Formula & Space group & Case & Theory & Remark & Highest zone-center phonon frequency [cm-1] & observed \\
\hline
anatase titanium dioxide & - & biaxial ε∥ = +2%, (001) plane & PBEsol & without LO-TO splitting & 575 & unstrained TiO2 (anatase, I41/amd): highest zone-centre phonon 639 cm⁻¹ (powder, Raman) \\
SrNiGa6 & P4/mmm & - & HSE06 & without LO-TO splitting & 251 & - \\
tetragonal CrN2W2Zr & P4mm & - & MACE-MPA-0 (machine-learned potential) & without LO-TO splitting & 631 & - \\
orthorhombic CuSrTe2 & Cmcm & - & MACE-MPA-0 (machine-learned potential) & without LO-TO splitting & 229 & - \\